{"formula": "RhBe3", "sg": "#139", "xc": "r2SCAN meta-GGA", "V/N [A^3/atom]": 9.5}
{"formula": "Ge3Te2Se", "sg": "P3m1", "xc": "r2SCAN meta-GGA", "V/N [A^3/atom]": 26.5}
{"formula": "PrScO3", "sg": "Pnma", "measured": "volume 13.01 Å³/atom (298 K, diffraction)", "xc": "r2SCAN meta-GGA", "V/N [A^3/atom]": 13.2}
{"formula": "Na4H(OH)3", "sg": "#8", "xc": "r2SCAN meta-GGA", "V/N [A^3/atom]": 10.6}
{"formula": "LiCuTeBr6", "sg": "#146", "xc": "r2SCAN+D4", "V/N [A^3/atom]": 28.4}
{"formula": "Sc3TcOs4", "sg": "#229", "xc": "DFT (PBEsol)", "V/N [A^3/atom]": 15.4}
{"formula": "K2Sn2O3", "sg": "I213", "measured": "K2Sn2O3 (R-3m): volume 21.28 Å³/atom (diffraction)", "xc": "r2SCAN+rVV10", "V/N [A^3/atom]": 20.2}
{"formula": "Ti2Tc", "sg": "#139", "xc": "r2SCAN meta-GGA", "V/N [A^3/atom]": 15.9}
{"formula": "TlCuHfSe3", "sg": "#63", "xc": "r2SCAN meta-GGA", "V/N [A^3/atom]": 23.9}
{"formula": "RbNbO3", "sg": "Pbcm", "measured": "RbNbO3 (P-1): volume 17.24 Å³/atom (diffraction)", "xc": "r2SCAN meta-GGA", "V/N [A^3/atom]": 18.4}
{"formula": "LiZn3BO5", "sg": "#1", "xc": "r2SCAN meta-GGA", "V/N [A^3/atom]": 9.8}
{"formula": "B2 LuMg", "sg": "Pm-3m", "measured": "volume 25.89 Å³/atom (diffraction)", "xc": "r2SCAN meta-GGA", "V/N [A^3/atom]": 25.7}